| Formula | Symmetry | System | Theory | Remark | Result | lab value |
|---|---|---|---|---|---|---|
| Sr2N | R-3m | - | PET-MAD-S 1.6 (machine-learned potential) | - | formation enthalpy -0.70 eV atom⁻¹ | - |
| rhombohedral barium metatitanate | R3m | - | vdW-DF-cx | - | calculated band-gap energy 2.24 eV | BaTiO3 (P4mm): band gap = 3.2 eV (undoped) |
| LiAsF6 | R-3 | +3% biaxial strain in the (10-10) plane | CHGNet 0.3.0+D3(BJ) (machine-learned potential) | - | energy relative to the unstrained structure 3.125 meV/atom; ⟨σ∥⟩ (tension positive) 1.378 GPa | - |
| Ta₂O₅ (ditantalum pentoxide) | Cmmm | input structure: Cmmm, No. 65 | GGA-PBEsol | without LO-TO splitting | ω_max(Γ) 855 1/cm | - |
| HgPb₂Cl₆ | I4/mmm | - | GGA-PBEsol | - | effective mass of electrons 0.40 m_e | - |
| SnTiS₂Se₂ | - | two-dimensional crystal | r²SCAN | - | vacuum work function 6.18 eV | - |
| orthorhombic barium diiodide | Pnma | - | GGA-PBE | - | calculated minimum vertical band gap 3.527 eV | - |
| Al₂AsSb | P3m1 | (0001) plane strained biaxially by -2% | PET-OMAD-S (machine-learned potential) | without LO-TO splitting | ω_max(Γ) 354 1/cm | - |
| Co₃CrC₃ | P6₃/mmc | - | GGA-PBE | - | total magnetic moment per atom 0.19 μB per atom | - |
| VTa₂N₃ | R32 | - | DFT-LDA | - | mean atomic volume 9.8 Å3/atom | - |
| YNbO₄ (yttrium orthoniobate) | P4̄m2 | under an applied pressure of 12 GPa | GGA-PBEsol | - | reciprocal of the direction-averaged inverse hole effective mass 1.294 m_e | - |
| CaC2-type strontium acetylide | - | -3% [110] uniaxial strain | GGA-PBEsol | - | mean atomic volume 18.3 Å3/atom | unstrained SrC2 (I4/mmm): volume = 19.09 Å³/atom (diffraction) |
| CoFe₄ | R3̄m | (0001) plane strained biaxially by -1.2% | PET-MAD-S 1.6 (machine-learned potential) | - | mean atomic volume 9.6 Å3/atom | - |
| Al₃GaIn₂N₆ | Cm | +1.6% [010] uniaxial strain, lateral dimensions fixed | MACE-MPA-0 (machine-learned potential) | - | energy relative to the unstrained structure 2.728 meV/atom; uniaxial stress σ (positive in tension) 4.306 GPa | - |
| InScN₂ | C2/m | (001) plane strained biaxially by -0.8% | GGA-PBEsol | - | reciprocal of the direction-averaged inverse hole effective mass 0.754 m_e; energy relative to the unstrained structure 2.118 meV/atom; ⟨σ∥⟩ (tension positive) -3.380 GPa | - |
| Ag₅Cl₃I₂ | Immm | (001) plane strained biaxially by +2% | GGA-PBEsol | - | mean atomic volume 23.2 Å3/atom | - |
| Sn₅Si₂C₃ | Cm | - | GGA-PBEsol | - | formation enthalpy 0.65 eV atom⁻¹ | - |
| Ti₃NbO₈ | C2/m | -2.4% [100] uniaxial strain | revPBE | doubtful: the run may have ended in a false, metastable or unconverged electronic or spin state | total magnetic moment per atom 0.02 μB per atom | - |
| TlGaPAs | R3m | - | rSCAN | doubtful: it includes the strain energy of another functional's geometry | formation enthalpy -0.10 eV atom⁻¹ | - |
| NbP (niobium monophosphide) | I4₁md | - | MACE-MPA-0 (machine-learned potential) | - | mean atomic volume 15.5 Å3/atom | - |
| NbTa₂AsO₁₀ | Amm2 | +3% biaxial strain parallel to (001), zero out-of-plane strain | optB88-vdW | - | calculated band-gap energy 2.40 eV | - |
| h-boron nitride | - | -2.4% [112̄0] uniaxial strain | rev-vdW-DF2 | - | mean atomic volume 8.8 Å3/atom | unstrained BN (P63/mmc): volume = 9.04 Å³/atom (diffraction) |
| AgKO | I4/mmm | - | DFT-LDA | - | reciprocal of the direction-averaged inverse hole effective mass 3.010 m_e | - |
| Be3ZnO4 | Amm2 | +3.6% shear strain between [001] and [010] | RPBE | - | effective mass of electrons 0.46 m_e | - |
| Pb₂ScNbO₆ (PSN) | P4/mmm | - | GGA-PBEsol | without LO-TO splitting | ω_max(Γ) 747 1/cm | - |
| Zr₂GeSiTe₈ | Pmmm | - | PET-OMAD-S (machine-learned potential) | - | lowest zone-center optical phonon frequency (negative if imaginary) -56.32 1/cm | - |
| PbSnSSe | R3m | - | HSE | doubtful: the step to a band edge, which was taken from another method's bands, may not hold here | calculated band-gap energy 0.00 eV | - |
| SnCo₄P | P6̄m2 | under an applied pressure of 8 GPa | GGA-PBE | - | ΔV/V0 -4.126 % | - |
| NbTaC₂ | Ama2 | - | GGA-PBEsol | - | electronic density of states near the Fermi level (within about 0.4 eV) 0.741 states/eV per atom; ΔE vs. P6̄m2 order -0.172 meV/atom | - |
| SnNiCo₂ | F4̄3m | - | DFT-LDA | - | electronic density of states near the Fermi level (within about 0.2 eV) 1.578 states/eV per atom; average Fermi velocity 1.740 10⁵ m/s; DOS spin polarization near EF -64.49 %; largest local magnetic moment (spin contribution) 1.254 μ_B | - |
| GeRuSe₄ | Cmmm | under an applied pressure of 0.5 GPa | GGA-PBE | - | electronic density of states near the Fermi level (within about 0.2 eV) 0.824 states/eV per atom | - |
| cerussite (PbCO3) | Pnma | +2% biaxial strain in the (001) plane | r2SCAN+rVV10 | - | reciprocal of the direction-averaged inverse hole effective mass 1.474 m_e; energy relative to the unstrained structure 2.172 meV/atom; ⟨σ∥⟩ (tension positive) 1.461 GPa | - |